YFe2 (space group Fd-3m) by PBEsol+SOC => total magnetic moment per atom 1.0 μ_B/atom; vs expt.: saturation moment per atom 1 μB (10 K, saturation magnetisation)
InGa4P2As3 (space group Imm2), -2% uniaxial strain along [010] by DFT-PBEsol => direction-averaged hole mass m_h (harmonic mean) 0.296 m_0, E_strained − E_unstrained 3.397 meV per atom, uniaxial stress (+ tensile, − compressive) -2.360 GPa
Mg2AlTaO6 (space group R3) by DFT-r2SCAN => elastic stiffness coefficient c13 116.6 GPa, elastic stiffness coefficient c33 346.6 GPa, elastic stiffness coefficient c44 112.0 GPa, ν_VRH 0.262, polycrystalline P-wave velocity 7.820 km/s, aggregate shear-wave velocity V_S 4.442 km/s
C3H3BrN2O3 (space group P21/m), +0.5% biaxial strain parallel to (100) by HSE06+D3 => calculated E_g 4.3 eV